Calculated properties

Y2S3 in Fddd; PBEsol (remark: without LO-TO splitting); highest optical phonon frequency at Γ 327 cm^-1
orthorhombic WPdCu in Cmcm, no. 63; PBEsol (remark: without LO-TO splitting); highest optical phonon frequency at Γ 240 cm^-1
tetragonal PdIr$_7$Si$_4$ in I$\bar{4}$2m, no. 121; PBEsol (remark: without LO-TO splitting); highest optical phonon frequency at Γ 403 cm^-1
LaOsH6 in R-3m; MACE-MPA-0 (machine-learned potential) (remark: doubtful: it relaxed to a cell whose proportions differ from the given one's by over 8%; without LO-TO splitting); highest optical phonon frequency at Γ 1899 cm^-1
orthorhombic Ta$_2$IrCo$_5$ in Amm2, no. 38; PET-OMat-S (machine-learned potential) (remark: without LO-TO splitting); highest optical phonon frequency at Γ 267 cm^-1
monoclinic Cd$_2$Si$_2$P$_3$Sb in C2, no. 5, at the lattice parameters of Cd$_2$Si$_2$P$_3$As; r²SCAN (remark: without LO-TO splitting); highest optical phonon frequency at Γ 505 cm^-1
cubic NaSrAs in F$\bar{4}$3m, no. 216; optB88-vdW (remark: without LO-TO splitting); highest optical phonon frequency at Γ 178 cm^-1
1T-TiTe2 in P-3m1, +1.5% shear strain between [1-100] and [11-20]; r2SCAN+D3(BJ) (remark: without LO-TO splitting); highest optical phonon frequency at Γ 274 cm^-1
rhombohedral Zn$_2$SnSiO$_6$ in R3, no. 146; rigid-ion Morse (force field) (remark: without LO-TO splitting); highest optical phonon frequency at Γ 860 cm^-1
rhombohedral Ba$_2$CuZn in R3m, no. 160; LDA (remark: without LO-TO splitting); highest optical phonon frequency at Γ 186 cm^-1
rhombohedral In$_5$N$_2$PAs$_2$ in R3m, no. 160; r²SCAN (remark: without LO-TO splitting); highest optical phonon frequency at Γ 527 cm^-1
GaSc3N3As in P3m1; HSE06 (remark: without LO-TO splitting); highest optical phonon frequency at Γ 663 cm^-1
trigonal LaCoPoO$_6$ in P312, no. 149, (0001)-plane biaxial strain: +1.5%; r²SCAN (remark: without LO-TO splitting); highest optical phonon frequency at Γ 649 cm^-1
tetragonal AgHg$_2$GaTe$_4$ in I$\bar{4}$2m, no. 121, (001)-plane biaxial strain: -2.4%; PBEsol (remark: without LO-TO splitting); highest optical phonon frequency at Γ 196 cm^-1
hexagonal LuCuSi in P6$_3$mc, no. 186, (0001)-plane biaxial strain: +3%, cell clamped out of plane; r²SCAN (remark: without LO-TO splitting); highest optical phonon frequency at Γ 285 cm^-1
orthorhombic Sb2Se3 in Pnma, -3% biaxial strain in the (100) plane; HSE06+D3 (remark: without LO-TO splitting); highest optical phonon frequency at Γ 243 cm^-1; vs lab value: unstrained Sb2Se3 (orthorhombic Pbnm, Pnma): highest zone-centre phonon 213.3 cm⁻¹ (single crystal, Raman spectroscopy)